C38H52N2S2 (P-1): theory against experiment

Volume: calculated: HSE06+D3 8.639 Å³/atom | measured: 8.95 Å³/atom (100 K, diffraction)